Simulation summary

As measured, PtS (P42/mmc) has a volume of 18.36 Å³/atom (diffraction).
Task: estimate the PBEsol result for platinum sulfide (PtS) (space group P4₂/mmc).
Answer: cell volume per atom 18.3 Å³/atom

Task: estimate the LDA+U result for zinc nickel vanadium oxide (ZnNi₅V₄O₁₆) (space group C2/m).
Answer: largest atomic spin magnetic moment 1.687 μB